CuAl (space group P2/m)
functional: N12
atomic volume: 13 A^3/atom
experiment: CuAl (C2/m): volume = 14.03 Å³/atom (diffraction)

TaRu3Si2 (space group No. 123)
functional: TPSS
atomic volume: 14 A^3/atom

gallium niobate (GaNbO4) (space group No. 30)
functional: PBEsol
atomic volume: 11 A^3/atom
experiment: GaNbO4 (C2): volume = 12.59 Å³/atom (diffraction)

Heusler MgYZn2
functional: PBEsol
atomic volume: 19 A^3/atom

CaGa2Si2 (space group No. 164)
functional: r2SCAN+rVV10
atomic volume: 21 A^3/atom

L10 AuPd (space group P4/mmm)
functional: PBEsol
atomic volume: 16 A^3/atom

InGa2AlAs4 (space group No. 121)
functional: TM
atomic volume: 24 A^3/atom

cubic zinc sulfide, -2% (111) biaxial strain
functional: Stillinger-Weber (force field)
atomic volume: 19 A^3/atom
experiment: unstrained ZnS (F-43m): volume = 19.84 Å³/atom (diffraction)

InAlSb2 (space group R3m)
functional: PBEsol
atomic volume: 32 A^3/atom

LT-zirconium molybdate, +1.6% (001) biaxial strain
functional: r²SCAN
atomic volume: 19 A^3/atom
experiment: unstrained ZrMo2O8 (Pmn21): volume = 17.87 Å³/atom (diffraction)

CoNiVSi3 (space group I212121)
functional: AM05
atomic volume: 13 A^3/atom

Ga2Al5Sb7 (space group No. 160)
functional: LDA
atomic volume: 29 A^3/atom

Sr2Hf3O8 (space group No. 12), under 4.5 GPa pressure
functional: r²SCAN
atomic volume: 15 A^3/atom

Cu3Mn (space group No. 166)
functional: r²SCAN
remark: not the ground state
atomic volume: 12 A^3/atom

ScTi2RuN (space group I4/mcm)
functional: MS0
atomic volume: 14 A^3/atom

MgCd3SeTe3 (space group No. 25), +2% [010] uniaxial strain
functional: PET-MAD-S 1.6 (machine-learned potential)
atomic volume: 33 A^3/atom

Ca2Pt3Au3Al4 (space group No. 65)
functional: HSE06
atomic volume: 19 A^3/atom

Ag4Al (space group No. 71), under 15 GPa pressure
functional: r²SCAN
atomic volume: 15 A^3/atom

MnCo2AuN (space group No. 123)
functional: r2SCAN+rVV10
atomic volume: 12 A^3/atom

InBiO4 (space group No. 65)
functional: PBEsol
atomic volume: 13 A^3/atom

monoclinic Cu2GeS3 (space group Cc)
functional: PET-OMat-S (machine-learned potential)
atomic volume: 19 A^3/atom

LiSr2AuO4 (space group No. 123)
functional: PET-OMat-S+D3(BJ) (machine-learned potential)
atomic volume: 14 A^3/atom

ZrIrCoAl (space group No. 216), +2.4% (001) biaxial strain
functional: MACE-MPA-0 (machine-learned potential)
atomic volume: 15 A^3/atom

AgCuAl2Te4 (space group No. 82), +3% (100) biaxial strain
functional: PET-OMAD-S (machine-learned potential)
atomic volume: 29 A^3/atom

Fe8Ga2AlZn (space group P-1)
functional: HSE06
atomic volume: 13 A^3/atom

CdPdAu6 (space group No. 139), under 6 GPa pressure
functional: rVV10
atomic volume: 18 A^3/atom

SrPtSn2Si (space group I4mm)
functional: PET-OMat-S (machine-learned potential)
atomic volume: 24 A^3/atom

InGa3AsBi3 (space group Amm2), -0.5% biaxial strain in the (001) plane
functional: HSE06
atomic volume: 31 A^3/atom

Ti3Co2Ir3 (space group No. 189)
functional: PBEsol
atomic volume: 13 A^3/atom

gallium selenide (GaSe) (space group No. 58)
functional: PBEsol
remark: doubtful: two programs disagree under PBEsol
atomic volume: 26 A^3/atom
experiment: GaSe (P63/mmc): volume = 24.13 Å³/atom (diffraction)

TiTaMoAl (space group No. 47)
functional: rMS-RPBEl
atomic volume: 16 A^3/atom

Cs2Na2PoTe (space group No. 74)
functional: PBEsol
atomic volume: 40 A^3/atom